Calculated properties

ZnLi2O2 (space group P-3m1) by r²SCAN => formation energy per atom -1.81 eV atom⁻¹
La2PdAs2 (space group P63/mmc) by r2SCAN+rVV10 => density 7.06 g/cm³, energy above the convex hull of competing phases 3 meV/atom, cohesive energy 5.38 eV atom⁻¹, DOS at the Fermi level 0.13 per eV per atom
IrTi (space group P4/mmm) by PBE => density 13.20 g/cm³, energy above the convex hull of competing phases -81 meV/atom, cohesive energy 7.16 eV atom⁻¹, DOS at the Fermi level 1.06 per eV per atom
Lu2O2(SO3) (space group P-1) by HSE06 => calculated minimum direct band gap 6.32 eV
AgAuF9 (space group Cm) by PBE => net spin moment 0.09 μB/atom
CoMnRbH6 (space group Imma), transition: Curie by r2SCAN linear response, Monte Carlo => linear-response Curie temperature TC 496 K
CoWGe (space group Pnma) by r²SCAN => net spin moment 0.14 μB/atom
Sm3CaN (space group Pm-3m) by r²SCAN => formation energy per atom -0.52 eV atom⁻¹
Mn2Zr (space group P63/mmc), double counting: fixed, kelvin: 600 by PBEsol+DMFT at 600 K with a fixed double counting, paramagnetic => DMFT bandgap Eg in the PM phase 0.0 eV, DMFT mass renormalization 3.6, linear specific-heat coefficient γ (DMFT, per f.u.) 51.5 mJ/(mol K²), largest long-lived local moment along one axis in paramagnetic DMFT 2.0 μB, largest single-axis instantaneous local moment from dynamical mean-field theory 2.83 μB
post-perovskite IrNaO3 by r²SCAN => density 7.84 g/cm³, energy above the convex hull of competing phases -11 meV/atom, cohesive energy 4.53 eV atom⁻¹
MnMgO2 (space group P4/mmm) by r2SCAN+U => cell volume per atom 10.2 Å^3/atom
Fe2SrO4 (space group P21/m) by r2SCAN+U => formation energy per atom -2.12 eV atom⁻¹
LiBeB3N4 (space group C2) by r2SCANh => net spin moment 0.00 μB/atom
NaCl-type rubidium hydride by r2SCAN+rVV10 => density 2.73 g/cm³, energy above the convex hull of competing phases -82 meV/atom, cohesive energy 1.86 eV atom⁻¹ [experiment: density 2.6 g/cm³ (cubic, 298 K), cohesive energy 1.82 eV per atom]
Pt7Rh2B (space group P63/mmc) by r²SCAN => calculated Eg 0.00 eV
lead(II) oxide (PbO) (space group Ibam) by r2SCAN+rVV10 => formation energy per atom -1.26 eV atom⁻¹ [experiment: PbO (α, tetragonal, P4/nmm): formation enthalpy -219 kJ/mol]
YCN2I (space group P21/m) by r2SCAN+rVV10 => net spin moment 0.00 μB/atom
Mg4TeSe3 (space group P-6m2) by r2SCAN with spin-orbit coupling => VB-edge spin splitting Δv from r2SCAN 0.000 meV, valence-band-edge Rashba constant calculated with r²SCAN 0.00 eV Å, spin splitting at the bottom of the conduction band with the r2SCAN meta-GGA 0.000 meV, αR (CBM, r2SCAN) 0.02 eV Å, valley splitting at the valence band maximum (r2SCAN) 0.000 meV
PbReO3 (space group Imma) by r²SCAN => calculated minimum direct band gap 0.89 eV
LuAP (LuAlO3) (space group P63/mmc) by HSE06 => cell volume per atom 11.4 Å^3/atom
olivine lithium magnesium phosphate by r²SCAN => formation energy per atom -2.77 eV atom⁻¹
GaNaK2As2 (space group Ibam) by r²SCAN => ion-clamped dielectric constant (r²SCAN) 6.55
CoBiBa2O6 (space group C2) by r2SCAN+U => net spin moment 0.00 μB/atom
bismuth manganite (BiMnO3) (space group R3m) by r2SCAN+U+rVV10 => density 8.23 g/cm³, energy above the convex hull of competing phases 36 meV/atom, DOS at the Fermi level 0.12 per eV per atom [experiment: BiMnO3 (perovskite): density 8.43 g/cm³ (from unit-cell volume)]
Fe2SrTeF4 (space group C2) by r2SCAN+U => cell volume per atom 17.6 Å^3/atom
LiNa2Ge (space group F-43m) by r²SCAN => density 2.48 g/cm³, energy above the convex hull of competing phases 98 meV/atom, cohesive energy 2.01 eV atom⁻¹, DOS at the Fermi level 0.58 per eV per atom
SnLiP (space group R-3m) by rev-vdW-DF2 => formation energy per atom -0.40 eV atom⁻¹
AuAgCs2Cl6 (space group I4/mmm) by HSE06 => calculated minimum direct band gap 1.84 eV, density 4.09 g/cm³, energy above the convex hull of competing phases -5 meV/atom
Cr3MoSi8 (space group P4/mmm) by r²SCAN => density 5.45 g/cm³, energy above the convex hull of competing phases 25 meV/atom, cohesive energy 4.75 eV atom⁻¹, DOS at the Fermi level 0.06 per eV per atom
Ba(OH)2·H2O (space group Pmc21) by PBE => formation energy per atom -1.52 eV atom⁻¹ [experiment: Ba(OH)2(H2O) (phase not stated): formation enthalpy -299 kcal/mol (298 K)]
GaLiI3 (space group P21/m) by PBE => cell volume per atom 36.6 Å^3/atom [experiment: volume 34.32 Å³/atom (diffraction)]
cesium tetrabromopalladate(II) (Cs2PdBr4) (space group P42/mnm) by r2SCAN+rVV10 => net spin moment 0.00 μB/atom